Computed values

r2SCAN+rVV10 run on ClFeO3Sr2 in P4/nmm, #129 finished: formation energy from the elements = -2.69 eV/atom
r2SCAN+U run on MgMnO6Ti2 in R3, #146 finished: calculated band gap Eg = 2.56 eV
DFT (r2SCAN) run on O6TeTl2 in P-31m, #162 finished: volume = 12.9 A^3/atom
hybrid DFT (HSE06) run on lithium manganese(III) oxide in Pmmn, #59 finished: maximum atomic magnetic moment μ_max = 3.25 μ_B, spontaneous magnetization = 0.00 T, magnetic energy difference ΔE = E_other − EFM (lowest-energy other order) = -94 meV per magnetic atom [expt.: ordered moment 3.69 μB (for Mn, 11 K, neutron powder diffraction)]
DFT (r2SCAN) run on Ce3Ta2N6 in I4/mmm finished: calculated band gap Eg = 0.00 eV
DFT (r2SCAN) run on Cs4CuO3 in C2/m, #12 finished: formation energy from the elements = -1.05 eV/atom
r2SCAN linear response, Monte Carlo run on CoF4Li in P2_1/c, #14 finished: Néel temperature from linear-response theory = 142 K [expt.: Néel temperature 150 K (by neutron diffraction, on a powder)]
DFT (r2SCAN) run on CoIr2Pd2 in R-3m, #166 finished: net magnetization = 0.00 Bohr magnetons per atom